First-principles data

At the SevenNet-0 (machine-learned potential) level, CuNiCo (P3m1) shows a formation energy of 0.1 eV/atom.
According to DFT (LDA), tantalum pentoxide (Pbam) has a formation energy of -3.0 eV/atom. In the lab, Ta2O5 (phase not stated) shows a formation enthalpy of -2090 kJ/mol (298 K).
According to DFT (LDA), PtSeTe (P3m1) (remark: doubtful: it includes the strain energy of another functional's geometry) has a formation energy of -0.4 eV/atom.
At the DFT-PBE level, Ga₁₀P₈SbAs (Pm) shows a formation energy of -0.4 eV/atom.
According to DFT-PBEsol, PtTiSi₂ (Pmn2₁) has a formation energy of -0.7 eV/atom.
At the DFT (LDA) level, Sn₃MgO₄ (I4mm) (remark: doubtful: it includes the strain energy of another functional's geometry) shows a formation energy of -1.8 eV/atom.
According to PET-MAD-S 1.6 (machine-learned potential), AlGa₂In₃P₆ (P3m1) has a formation energy of -0.4 eV/atom.
According to PET-OMAD-S (machine-learned potential), a sheet of 2H-TaS2 (P63/mmc) (1 layer) (remark: doubtful: it includes the strain energy of another functional's geometry) has a formation energy of -1.1 eV/atom.
According to DFT-PBE, CoNiSi4 (P4/mmm) (remark: doubtful: it includes the strain energy of another functional's geometry) has a formation energy of -0.4 eV/atom.
According to PBE+D3(BJ), Ruddlesden–Popper Cs2CdCl4 (I4/mmm) has a formation energy of -2.0 eV/atom. In the lab, Cs2CdCl4 (I4/mmm) shows a formation enthalpy of -1326 kJ/mol (powder, 298.1 K, solution calorimetry).
At the PET-MAD-S 1.6 (machine-learned potential) level, MoV₂TiSi₈ (Pmm2) shows a formation energy of -0.3 eV/atom.
At the DFT-PBEsol level, BiSr₄Sb (I4mm) shows a formation energy of -0.8 eV/atom.
According to SevenNet-l3i5 (machine-learned potential), CdMgNa₄Cl₈ (P2/m) has a formation energy of -1.7 eV/atom.
At the WC level, an atomically thin sheet of Ga₈TeSe₃S₄ shows a formation energy of -0.6 eV/atom.
According to DFT-PBE, AlGa₄Sb₅ (R3m) (remark: doubtful: it includes the strain energy of another functional's geometry) has a formation energy of -0.1 eV/atom.
According to MACE-MPA-0+D3(BJ) (machine-learned potential), MgAl2O4 spinel (Fd-3m) has a formation energy of -3.2 eV/atom. Measurements on it find a formation enthalpy of -552.8 kcal/mol (spinel, 298 K).